First-principles data

We ran r2SCAN meta-GGA on tetragonal Pb2CdCl6 (I4/mmm, No. 139) and found that its formation energy is -1.21 eV per atom. As measured, ZrO2 (P42/nmc) has a volume of 11.16 Å³/atom (diffraction). We ran DFT (PBEsol) on tetragonal zirconium(IV) oxide and found that its volume is 11.1 Å³ per atom. We ran WC on YInN2 (R-3m) and found that its computed smallest direct gap is 1.901 eV. We ran HSE06@PBE on an ultrathin sheet of WSSe (under an in-plane biaxial strain of -1.6%) and found that its computed band gap is 2.29 eV. In the lab, Pt (Fm-3m) shows a shear modulus of 64 GPa (approximate, sample dependent), a Young's modulus of 171 GPa (face-centered cubic), a C11 of 347 GPa (cubic, single crystal, 298 K) and a C12 of 254 GPa (extrapolated to 0 K). When face-centered cubic platinum is calculated with DFT-LDA, the density of states within about 0.2 eV of the Fermi level is 1.720 states/eV per atom, the mean Fermi velocity is 4.474 10⁵ m/s, the shear modulus (Hill average) is 72.87 GPa, the Young's modulus (Hill average) is 202.3 GPa, the elastic constant C11 is 373.8 GPa and the elastic constant C12 is 265.4 GPa. We ran MACE-MPA-0 (machine-learned potential) on rhombohedral Nb3Mo3CuAl (R3, No. 146) and found that its volume is 16.1 Å³ per atom. We ran DFT (PBEsol) on ZnCuSi2 (Pmn21) and found that its formation energy is 0.18 eV per atom. When tetragonal Pb2HfZrO6 (P4/mmm, No. 123) is calculated with DFT-LDA, the lattice constant a is 4.095 Å, the lattice constant c is 8.193 Å, the density is 9.426 g/cm³, the mean distance to the nearest neighbour is 2.212 Å and the shortest distance from Zr to its first shell of neighbours is 2.048 Å. We ran HSE06@PBE on MoWO6 (Amm2) (-1.6% biaxial strain in the (001) plane) and found that its computed band gap is 3.14 eV. When hexagonal PbSrPt2O6 (P-6m2, No. 187) (with the lattice vectors of BaSrPt2O6) is calculated with HSE06@PBE, the computed band gap is 2.34 eV. When rhombohedral ordered In0.4Ga0.6Sb (R3m, No. 160) is calculated with MACE-MPA-0 (machine-learned potential), the elastic constant C44 is 18.45 GPa, the Poisson's ratio (Hill average) is 0.295, the Vickers hardness (empirical estimate) is 3.237 GPa, the longitudinal speed of sound in a polycrystal is 3.703 km/s, the transverse speed of sound in a polycrystal is 1.995 km/s and the elastic Debye temperature is 208.2 K. We ran DFT (PBE) on monoclinic ordered In0.5Ga1.5O3 (Cm, No. 8) (under uniaxial strain of +2.4% in the [001] direction) and found that its longest distance from O to its first shell of neighbours is 2.234 Å and its mean transverse strain is -0.792 %.